formula & space group & case & functional & remark & result & lab value \\
\hline
CdPb2S3 & Immm & -1.6% biaxial strain in the (001) plane & hybrid DFT (HSE06) & - & calculated band gap 0.99 eV & - \\
triclinic ordered Nb4Mo0.5W0.5 & #2 & - & rMS-RPBEl & doubtful: it includes the strain energy of another functional's geometry & energy relative to the composition-weighted average of Nb4Mo and Nb4W in their I4/m forms 0.258 meV atom⁻¹ & - \\
tetragonal zinc telluride & #87 & - & DFT (PBEsol) & without LO-TO splitting & top zone-centre optical mode 212 cm-1 & ZnTe (zinc blende, F-43m): highest zone-centre phonon 177 cm⁻¹ (single crystal, 300 K, off-resonance Raman) \\
orthorhombic Ga3B2P5 & #44 & - & AM05 & - & average volume per atom 16.3 Å^3/atom & - \\
hexagonal CoGeN2 & #194 & - & WC & - & E_f 0.11 eV per atom & - \\
ZrVNb2 & Imm2 & - & r2SCAN+D3(BJ) & doubtful: it includes the strain energy of another functional's geometry & energy relative to the composition-weighted average of VNb and ZrNb in their Fd-3m forms -4.137 meV atom⁻¹ & - \\
TaVCN & P63mc & - & DFT (r2SCAN) & - & density 10.63 g/cm3; average nearest-neighbor distance ⟨dNN⟩ 2.102 angstrom; a 3.033 angstrom; unit-cell edge length c 10.12 angstrom; ⟨d⟩ from the V site to its 6 NNs 2.141 angstrom & - \\
cubic IrRuZrSc & #216 & - & DFT (LDA) & - & E_f -0.85 eV per atom & - \\
tetragonal RuMnScSi2 & #119 & - & DFT (PBEsol) & doubtful: it relaxed to a cell whose proportions differ from the given one's by over 8% & DOS within ~0.4 eV of EF 0.531 states/eV per atom; spin polarisation near the Fermi level -10.87 %; maximum zone-centre vibrational frequency of the computational cell 490.8 cm-1; highest spin magnetic moment among all atomic sites 2.450 μ_B; energy relative to the composition-weighted average of ScMn2Si2 and ScRu2Si2 in their I4/mmm forms 11.07 meV atom⁻¹ & - \\
rhombohedral ordered PbS0.6Se0.4 & #166 & uniaxial strain ∥ [0001]: -1.5% & optB88-vdW & - & average volume per atom 29.1 Å^3/atom & - \\
Ca2AuZn6 & P-3m1 & - & r2SCAN+rVV10+SOC & - & calculated band gap 0.00 eV & - \\
LaGdGa2Al6 & Amm2 & - & DFT (PBEsol) & - & DOS within ~0.4 eV of EF 0.672 states/eV per atom; spin polarisation near the Fermi level -31.47 %; VRH shear modulus G 28.05 GPa; Young's modulus (Voigt–Reuss–Hill average) 75.05 GPa; maximum zone-centre vibrational frequency of the computational cell 376.8 cm-1; highest spin magnetic moment among all atomic sites 6.981 μ_B & - \\
hexagonal AlAu2Ta & #194 & - & hybrid DFT (HSE06) & - & average volume per atom 17.4 Å^3/atom & - \\
cubic InSc3O & #221 & - & mBEEF & - & average volume per atom 17.8 Å^3/atom & - \\
trigonal AlGa2AsSb2 & #156 & - & DFT (LDA) & - & DOS within ~0.2 eV of EF 0.038 states/eV per atom & - \\
Sr2SbAs5 & Cm & - & SevenNet-l3i5 (machine-learned potential) & - & VRH shear modulus G 9.50 GPa; Young's modulus (Voigt–Reuss–Hill average) 25.88 GPa; maximum zone-centre vibrational frequency of the computational cell 213.9 cm-1; energy relative to the composition-weighted average of SrSb3 and SrAs3 in their C2/m forms 9.797 meV atom⁻¹; VRH Poisson's ratio 0.362; longitudinal sound speed in the polycrystalline material 2.954 km/s & - \\